Calculated properties

Ca2Co2Ge2C in C2/m / r2SCAN / V/N: 16.6 Å^3/atom
monoclinic BaV2O14H2Se4 in P2_1/c, no. 14 / r2SCAN+U / V/N: 13.2 Å^3/atom
BaScPt2Zn in I-4m2 / r2SCAN / V/N: 22.3 Å^3/atom
tetragonal Cs3PoF8 in I-42m, no. 121 / r2SCAN / V/N: 20.6 Å^3/atom
Mg3AgIn2 in P4/mmm / r2SCAN / V/N: 21.2 Å^3/atom
tetragonal Pt4Pd3Ti in I4/mmm, no. 139 / r2SCAN / V/N: 15.0 Å^3/atom
orthorhombic BiRh3La in Imma, no. 74 / r2SCAN / V/N: 20.0 Å^3/atom
monoclinic Zn2AgCsCl6 in C2/c, no. 15 / r2SCAN+rVV10 / V/N: 27.1 Å^3/atom
C5H7NO3 in Fdd2 / r2SCAN+rVV10 / V/N: 8.9 Å^3/atom [measured: volume 9.82 Å³/atom (294 K, diffraction)]
SrSn2Sb in P4/mmm / r2SCAN+rVV10 / V/N: 28.3 Å^3/atom
tetragonal Rh2LiSi2 in P4/mbm, no. 127 / r2SCAN / V/N: 13.4 Å^3/atom
monoclinic WInO4F in C2/m, no. 12 / r2SCAN / V/N: 17.2 Å^3/atom
cubic AgCu4Dy in F-43m, no. 216 / r2SCAN / V/N: 14.7 Å^3/atom
monoclinic SnMnCu2Se2S2 in C2, no. 5 / r2SCAN / V/N: 21.9 Å^3/atom
hexagonal Zn5Hf in P-62m, no. 189 / r2SCAN / V/N: 15.2 Å^3/atom
triclinic Mn2Ag14Te9 in P-1, no. 2 / r2SCAN+rVV10 / V/N: 25.2 Å^3/atom